Simulation summary

KPrTe2 (R-3m)
functional: r2SCAN+rVV10
volume: 37.5 A^3/atom
experiment: volume 37.21 Å³/atom (diffraction)

TiNbMoB6 (R3m)
functional: DFT-r2SCAN
mass density: 6.08 g/cc
E_compound − E_competing phases: 34 meV atom⁻¹
cohesive energy per atom: 6.72 eV/atom
total DOS at the Fermi energy: 0.22 per eV per atom

MOF-74(Cd) with 2 out of 6 Cd atoms replaced by Mg and H on the aromatic rings
functional: PBE-D3
Eb(PH3): 77.2 kJ mol⁻¹
mass density: 1.24 g/cc
pore limiting diameter: 11 angstrom

lithium indate (R-3m)
functional: DFT-r2SCAN
volume: 10.9 A^3/atom

Hg2SCl2 (I-42d)
functional: DFT-r2SCAN
volume: 24.4 A^3/atom

ZnAlF5 (Immm)
functional: DFT-r2SCAN
calculated Eg^dir: 6.44 eV

indium trichloride (R-3c)
functional: r2SCAN+rVV10
magnetic moment: 0.00 μB per atom

Li2BaLaGe3(021) (Cmcm)
functional: DFT-PBE
remark: perhaps lowered by a distortion
surface formation energy: 0.72 J m⁻²